According to HSE06, tetragonal BaCoAuP(100) (space group P4/nmm) (3.8 Å thick film) has a calculated bandgap of 0.00 eV. At the PET-OMat-S (machine-learned potential) level, monoclinic In2Ga2S5Se(100) (space group C2) (4.6 Å thick film) shows an E_surf of 0.23 J/m2. According to r²SCAN, a Mg atom occupying an Ag lattice site in tetragonal La2RuAgC (space group P4/mmm) (1 of 6 replaced) has a density of electronic states g(E) within roughly 0.4 eV on either side of the Fermi level of 0.496 states/eV per atom. At the HSE12 level, monoclinic TiAgIn(100) (space group C2/m) (21.4 Å thick film) shows a calculated bandgap of 0.00 eV. At the PBEsol level, monoclinic Pd2Pt2Ni4Si3Ge (space group Pm) shows a density of electronic states g(E) within roughly 0.4 eV on either side of the Fermi level of 0.212 states/eV per atom and a ΔE_mix vs. P21/m PdPtNi2Ge2 and P21/m PdPtNi2Si2 of 0.723 meV/atom. According to PBEsol+D3, the (0001) surface of GaP (space group R-3m) (6.4 Å film) has a calculated bandgap of 1.74 eV. In the lab, bulk GaP (F-43m) shows a band gap of 2.26 eV (300 K). According to LDA, monoclinic ZrTi2SnSe8 (space group P2) has a density of electronic states g(E) within roughly 0.4 eV on either side of the Fermi level of 0.316 states/eV per atom. According to PET-OMat-S (machine-learned potential), tetragonal Li2EuGeS4 (space group I-42m) has an E_form of -1.24 eV/atom. At the HSE06 level, rhombohedral PbSnSSe(10-10) (space group R-3m) (4.8 Å thick film) (remark: doubtful: a label or description may not fit the structure that was computed) shows a calculated bandgap of 1.18 eV. At the r2SCAN+D4 level, a Hg atom occupying a Cd lattice site in rhombohedral ordered Cd0.4Zn0.6O (space group R-3m) (1 of 8 replaced) shows a substitutional energy of 2.19 eV. At the PBEsol level, trigonal SrMn2F6(10-11) (space group P-31m) (7.0 Å thick film) shows a valence band maximum below the vacuum level of 4.41 eV. According to PBEsol, the (010) surface of W3Ag (space group Immm) (8.8 Å film) has a vacuum work function of 5.03 eV.